Computed values

At the r2SCAN level, CaCl2O8 in I-4 shows a theoretical bandgap of 6.56 eV.
According to HSE06, RbCl3 in P6222 has a theoretical bandgap of 3.38 eV.
At the r2SCAN level, InTiAg2 in I4/mmm shows a theoretical bandgap of 0.00 eV.
At the r2SCAN level, SnCuLi2 in F-43m shows a theoretical bandgap of 0.00 eV.
According to r2SCAN, V4UP2 in P42/mnm has a theoretical bandgap of 0.00 eV.
According to HSEsol, ZrS4 in P4/nbm has a theoretical bandgap of 1.18 eV.
According to PBE, Pr2O2Se in P-3m1 (remark: 4f levels left out) has a theoretical bandgap of 2.18 eV.
At the HSE06 level, TaGaSr2O6 in I4/m shows a theoretical bandgap of 5.69 eV.
According to HSE06, Li6KAsSe2 in P4/nmm has a theoretical bandgap of 2.38 eV.
At the HSE06 level, CaSbS2Br in C2/m shows a theoretical bandgap of 2.34 eV.
According to r2SCAN, Na2KBrF2 in P4/mmm has a theoretical bandgap of 5.16 eV.
At the r²SCAN+rVV10 level, CuInTeS in I212121 shows a theoretical bandgap of 0.21 eV.
At the HSE06 level, LiSbO3 in R-3 shows a theoretical bandgap of 4.59 eV.
According to DD-r²SCANH with spin-orbit coupling, Cs2SnI2Cl4 in I4/mmm has a theoretical bandgap of 3.12 eV.
According to r2SCAN, AuNa2 in P63/mcm (spin-paired calculation) has a theoretical bandgap of 0.00 eV.
At the r²SCAN+rVV10 level, NaTe in P42/mnm shows a theoretical bandgap of 1.22 eV.
At the GW (G0W0 from r²SCAN) level, ScAgSe2 in P212121 (start: r²SCAN) shows a theoretical bandgap of 1.85 eV.
Measurements on LiB3O5 (Pna21) find a band gap of 7.75 eV (298 K, direct). At the r2SCAN level, LiB3O5 in C2 shows a theoretical bandgap of 5.44 eV.
According to r²SCAN+rVV10, BiLiTe2 in R-3m has a theoretical bandgap of 1.41 eV.
At the r²SCANh level, Ba2Se2O7 in P21/c shows a theoretical bandgap of 5.36 eV.
According to HSE06, Rb2Ti2O5 in C2/m has a theoretical bandgap of 5.14 eV.
At the r2SCAN level, IrLaC2 in P41 shows a theoretical bandgap of 0.00 eV.
At the HSE06 level, CsCl-type TlF shows a theoretical bandgap of 2.15 eV.
Experimentally, AgAsS2 (phase not stated) has a band gap of 2.08 eV (295 K, indirect, polarization perpendicular to crystal axis, indirect absorption edge). At the PBE level, AgAsS2 in Pc shows a theoretical bandgap of 0.19 eV.
According to DD-r²SCANH with spin-orbit coupling, AuBaTeF in P4/nmm has a theoretical bandgap of 1.48 eV.
At the DD-r²SCANH with spin-orbit coupling level, AlAuS2 in R-3m shows a theoretical bandgap of 2.66 eV.
According to HSE06, TlIn2AlF6 in I4/mmm has a theoretical bandgap of 2.50 eV.
At the HSE06 level, CuLuS2 in P3m1 shows a theoretical bandgap of 2.41 eV.
At the HSE06 level, W2Ba3O9 in P-3m1 shows a theoretical bandgap of 4.18 eV.
Experimentally, Rh2O3 (Rh2O3-I, corundum, R-3c) has an optical gap of 1.22 eV (indirect, weak transition near 830 nm, reflectance). According to DD-r²SCANH with spin-orbit coupling, Rh2O3 in Pbcn has a theoretical bandgap of 1.67 eV.
According to r2SCAN, L10 AuFe has a theoretical bandgap of 0.00 eV.
Measurements on NiPS3 (C2/m) find a band gap of 1.8 eV (monoclinic layered, single crystal, spectroscopic ellipsometry). At the HSE06 level, NiPS3 in C2/m shows a theoretical bandgap of 2.97 eV.